First-principles data

SnCdCs2Se4 (I-42m, #121); HSE06; computed band gap 2.68 eV
YAlSe3 (Pm); DD-r2SCANH with spin-orbit coupling; computed band gap 3.03 eV
VBiPbO5 (C2/m, #12); r2SCAN; computed band gap 2.82 eV
trigonal Bi2Pt (P31m, #157); rev-vdW-DF2; computed band gap 0.00 eV [lab value: band gap = 0 eV (trigonal layered, metallic, no gap)]
Tl2Mg4La (Pnnm, #58), spin polarisation off; r2SCAN; computed band gap 0.00 eV
cubic double perovskite NbYBa2O6; r2SCANh; computed band gap 4.38 eV [lab value: band gap = 3.8 eV (powder, diffuse reflectance)]
In4AsP3 (P-43m); DD-r2SCANH with spin-orbit coupling; computed band gap 1.20 eV
BeSnP2 (I-42d); TASK; computed band gap 1.40 eV
MgV2O5 (Cmcm); PBE0; computed band gap 4.64 eV
Nb2CaO4 (Pbcm, #57); HSE06; computed band gap 2.08 eV
wurtzite-stannite CdCu2SiS4; DD-RSH-CAM with spin-orbit coupling; computed band gap 3.02 eV [lab value: band gap = 2.45 eV (wurtz-stannite, 300 K, indirect)]
InRbTe2 (I4/mcm, #140); HSE06; computed band gap 1.84 eV
SrZrB2O6 (R-3, #148); r2SCAN; computed band gap 5.27 eV
GeO (P212121, #19); DD-r2SCANH with spin-orbit coupling; computed band gap 1.96 eV
In3Te2 (R-3m); vdW-DF3-opt2; computed band gap 0.00 eV
Cu3Er2CsSe5 (Cmcm, #63); HSE06 (remark: 4f levels left out); computed band gap 2.13 eV